First-principles data

formula & space group & functional & cell volume per atom [Å3/atom] & measured \\
\hline
tetragonal tin(IV) fluoride (SnF$_4$) & #139 & vdW-DF3-opt2 & 13.3 & volume 13.01 Å³/atom (diffraction) \\
rhombohedral CsGeCl3 & R3m & r²SCAN & 32.9 & - \\
α-niobium dioxide & - & r2SCAN+rVV10 & 11.7 & volume 11.71 Å³/atom (diffraction) \\
tetragonal Ag$_3$CuS$_2$ & #141 & AM05 & 17.4 & volume 18.41 Å³/atom (diffraction) \\
Nb3Se5Cl7 & P21/m & r2SCANh & 27.1 & volume 24.81 Å³/atom (diffraction) \\
cubic MgNi$_3$C & #221 & revTPSS & 10.8 & - \\
monoclinic Sm$_2$Mn$_3$Sb$_4$S$_{12}$ & #12 & LAK & 23.8 & volume 22.05 Å³/atom (293 K, diffraction) \\
orthorhombic Pd$_2$Al & #62 & AM05 & 14.1 & - \\